Simulation summary

AlLiCu4 (C2/m) (+2% uniaxial strain along [001]) was studied in r2SCAN, where its longest distance from Li to its first shell of neighbours equals 2.675 Å and its mean transverse strain equals -0.834 %. Within r2SCAN, Pb2H3Br (P-3m1) is found to have a lattice constant a of 4.152 Å, a lattice constant c of 7.208 Å, a density of 7.673 g/cm³ and a mean distance to the nearest neighbour of 2.434 Å. Within SCAN, Ga2CaSiO6 (Cc) (remark: doubtful: it includes the strain energy of another functional's geometry) is found to have a formation energy of -2.68 eV per atom. AlMo4Ti5 (P4/mmm) was studied in MACE-MPA-0 (machine-learned potential) (remark: without LO-TO splitting), where its highest zone-center phonon frequency equals 279 cm⁻¹. Cu2CoSc3 (P4/mmm) was studied in vdW-DF-C09 (remark: doubtful), where its spin polarisation near the Fermi level equals 4.83 %. Within r2SCAN, Ga5IrU (P4/mmm) (+1.5% uniaxial strain along [100]) is found to have a density of states within about 0.2 eV of the Fermi level of 0.427 states/eV per atom, an energy relative to the unstrained cell of 2.621 meV/atom and a uniaxial stress, positive in tension of 3.111 GPa. Within Hartree-Fock, KHF2 (P63/mmc) is found to have a shear modulus (Hill average) of 5.77 GPa, a Young's modulus (Hill average) of 15.87 GPa, an elastic constant C11 of 28.44 GPa, an elastic constant C12 of 13.78 GPa and an elastic constant C13 of 16.34 GPa. Within PBEsol, In6CuSb2 (P-62m) (P-62m order with 50% unlike pairs) is found to have a volume of 24.4 Å³ per atom. Sn2PdNi2 (P3m1) was studied in MVS, where its density of states within about 0.2 eV of the Fermi level equals 0.437 states/eV per atom. Within PBEsol, In4AsSb3 (I-42m) is found to have a shear modulus (Hill average) of 21.63 GPa, a Young's modulus (Hill average) of 56.04 GPa, an elastic constant C11 of 64.99 GPa, an elastic constant C12 of 35.89 GPa, an elastic constant C13 of 36.02 GPa and an elastic constant C33 of 64.70 GPa. V5Pd (P4/mmm) (-0.8% biaxial strain in the (001) plane) was studied in CHGNet 0.3.0 (machine-learned potential), where its energy relative to the unstrained cell equals 0.684 meV/atom and its mean in-plane stress, positive in tension equals -1.027 GPa. Al6OsReU4 (P-3m1) (+4.5% uniaxial strain along [0001]) was studied in MS-B86bl, where its net magnetic moment equals 0.72 μB per atom. Cu6Ni (R-3) was studied in PET-OMat-S (machine-learned potential), where its shear modulus (Hill average) equals 56.01 GPa, its Young's modulus (Hill average) equals 149.7 GPa, its elastic constant C11 equals 248.1 GPa, its elastic constant C12 equals 114.8 GPa, its elastic constant C13 equals 96.12 GPa and its elastic constant C33 equals 265.1 GPa. Within LDA, silicon tetrachloride (C2/c) is found to have a theoretical smallest direct gap of 5.771 eV. Within PET-OMat-S (machine-learned potential), CuRuO3 (R-3) (remark: without LO-TO splitting) is found to have a highest zone-center phonon frequency of 542 cm⁻¹. AlGa3BAs5 (R3m) was studied in r2SCAN, where its volume equals 21.0 Å³ per atom. Within r2SCAN, Ni2Cu2RhTi (Imm2) is found to have a density of states within about 0.2 eV of the Fermi level of 0.764 states/eV per atom, a shear modulus (Hill average) of 88.50 GPa, a Young's modulus (Hill average) of 232.1 GPa, a Poisson's ratio (Hill average) of 0.311, a longitudinal speed of sound in a polycrystal of 5.986 km/s and a transverse speed of sound in a polycrystal of 3.132 km/s. Sc2OS2 (P4/nmm) was studied in r2SCAN, where its density of states within about 0.2 eV of the Fermi level equals 0.141 states/eV per atom. PbCuLa3S7 (P63) was studied in HSE06, where its theoretical smallest direct gap equals 1.840 eV, its shear modulus (Hill average) equals 21.40 GPa, its Young's modulus (Hill average) equals 55.82 GPa, its elastic constant C11 equals 102.0 GPa, its elastic constant C12 equals 33.40 GPa and its elastic constant C13 equals 44.44 GPa. Cu3SbS4 (P-43m) (-2% biaxial strain in the (110) plane) was studied in SevenNet-l3i5 (machine-learned potential), where its energy relative to the unstrained cell equals 2.638 meV/atom and its mean in-plane stress, positive in tension equals -1.017 GPa. W3Hf2Ta3 (Immm) was studied in PET-OMat-S (machine-learned potential), where its bulk modulus equals 176 GPa. barium stannate (R-3) (at 5 GPa) was studied in HSE06, where its theoretical smallest direct gap equals 5.124 eV. When BaSnO3 (cubic perovskite, Pm-3m) at ambient pressure is measured, the smallest direct gap is 3.57 eV (single crystal, 300 K, STEM-EELS). Within PET-MAD-S 1.6 (machine-learned potential), V6Ta (I4/mmm) (on the lattice of TaNb6) is found to have an elastic constant C44 of 15.01 GPa, a Poisson's ratio (Hill average) of 0.363, a longitudinal speed of sound in a polycrystal of 3.767 km/s, a transverse speed of sound in a polycrystal of 1.746 km/s and an elastic Debye temperature of 222.6 K. Within HSE06, α-germanium selenide (Pnma) (at 2 GPa) is found to have a theoretical smallest direct gap of 1.314 eV. In experiments on GeSe (orthorhombic layered, Pnma) at ambient pressure, the smallest direct gap is 1.21 eV (300 K, photoreflectance). Within r2SCAN+D3(BJ), sulfur (C2/c) is found to have a lattice constant a of 19.21 Å, a lattice constant b of 9.461 Å, a lattice constant c of 8.788 Å, a density of 2.171 g/cm³, a mean distance to the nearest neighbour of 2.048 Å and a β of the conventional cell of 100.8 °. Experiment gives S (phase not stated) a density of 2 g/cm³ (293 K, roll sulfur). Within PBEsol, ordered BaHf0.5Zr0.5F6 (C222) (remark: doubtful) is found to have a hole mass (harmonic mean over directions) of 1.776 m_e. Within PBEsol, Hg2SiTe4 (I-42m) is found to have a lowest optical phonon at the zone centre (negative if imaginary) of 35.55 cm⁻¹. Within GW (G0W0@HSE06), ordered MgS0.25Se0.5Te0.25 (Ama2) is found to have a theoretical band gap of 3.43 eV. A 2D sheet of MgSnSSe was studied in HSE06, where its theoretical band gap equals 2.23 eV. Within MACE-MPA-0 (machine-learned potential), CaAg2SiSSe3 (Cm) (remark: without LO-TO splitting) is found to have a highest zone-center phonon frequency of 450 cm⁻¹. Nb5Si3 (I4/mcm) was studied in PBEsol+DMFT, where its largest lasting moment of a d shell in the paramagnet equals 0.078 μB, its largest instantaneous moment of a d shell equals 1.722 μB and its mass enhancement of the quasiparticles equals 1.095. GaInSc5N7 (R3m) was studied in r2SCAN, where its formation energy equals -1.58 eV per atom.